First-principles data

DFT (LDA) predicts that Cs2AgAsCl6 [P4/mmm, tetragonal] (6 GPa) (remark: doubtful) has a density of states within about 0.2 eV of the Fermi level of 0.117 states/eV per atom. DFT-PBE gives HfZr2TiO8 [Pm] (-1.5% biaxial strain in the (010) plane) a longest distance from Zr to its first shell of neighbours of 2.332 Å and a strain normal to the (010) plane of 1.086 %. When unstrained NaGe3P3 (Pmc21) is measured, the optical gap is 2.06 eV (at an unstated temperature, by diffuse reflectance). PBE+D3 predicts that NaGe3P3 [Pmc21] (-2% biaxial strain in the (001) plane) has a calculated band gap of 1.13 eV. In experiments on PbTiO3 (tetragonal perovskite, P4mm), the highest zone-centre phonon is 626.8 cm⁻¹ (ceramic, 300 K, unpolarised Raman). DFT-PBEsol predicts that cubic perovskite lead(II) titanate (remark: without LO-TO splitting) has a highest zone-center phonon of 487 cm-1. DFT-r2SCAN predicts that ZrTiS4 [P-3m1] (+3% biaxial strain in the (0001) plane, other dimensions held) has a calculated band gap of 0.39 eV. GLLB-SC predicts that Cs2HgF4 [I4/mmm] has a calculated smallest direct gap of 5.692 eV. MACE-MPA-0 (machine-learned potential) gives Zn2TiSiO6 [R3, rhombohedral] a volume of 9.7 Å³/atom. Experiment gives PbBi4Te7 (P-3m1) a band gap of 0.2 eV. HSE06@PBE gives PbBi4Te7 [P-3m1] (remark: doubtful: the step to a band edge, which was taken from another method's bands, may not hold here) a calculated band gap of 0.59 eV. DFT (LDA) gives Pd3Ru2PtSi3 [Amm2, orthorhombic] a density of states within about 0.2 eV of the Fermi level of 0.549 states/eV per atom. DFT-r2SCAN gives Ge2Si [I-4m2] (-1% biaxial strain in the (001) plane) a strain normal to the (001) plane of 0.714 %. SevenNet-l3i5 (machine-learned potential) gives Ag2BiPO6 [R3, rhombohedral] (uniaxial strain ε = -1.2% along [0001]) a volume of 13.3 Å³/atom. DFT-PBEsol gives Li4Fe3CoO8 [R-3m, rhombohedral] (uniaxial strain ε = -1% along [0001]) a calculated band gap of 0.00 eV.